1. Ge in C2/m: HSE atomic volume 23.9 A^3/atom [observed: Ge (Fd-3m): volume 22.63 Å³/atom (298 K, diffraction)]
2. In2ScAlAs4 in R3m, no. 160, keeping the In2GaAlAs4 lattice: r²SCAN (remark: without LO-TO splitting) highest Γ-point phonon frequency 379 cm^-1
3. BaSr in P-6m2, no. 187: GGA-PBEsol density of states N(E) averaged over approximately EF ± 0.2 eV 1.413 states/eV per atom, average electron speed at the Fermi level 2.427 10⁵ m/s, ħω_p (directional average) 2.017 eV, unscreened plasma energy in the basal plane 1.906 eV, c-axis unscreened plasma energy 2.222 eV, orientation-averaged ρλ product 30.81 10⁻¹⁶ Ω m²
4. GeSi5 in I-4m2: vdW-DF3-opt2 computed minimum vertical band gap 0.580 eV
5. La3Y3Bi3Te2Se in Cm, no. 8, pressurized to 1 GPa: r²SCAN (remark: without LO-TO splitting) highest Γ-point phonon frequency 161 cm^-1
6. YSi in P21/m, no. 11: HSEsol atomic volume 21.1 A^3/atom
7. Ga3Al2P3N2 in R3m, no. 160: r²SCAN lowest optical-branch frequency at the BZ center (negative for an imaginary mode) 63.67 cm^-1
8. SiO2 in Ibam, no. 72, pressurized to 6 GPa: HSE06+D3(BJ) lowest optical-branch frequency at the BZ center (negative for an imaginary mode) 250.0 cm^-1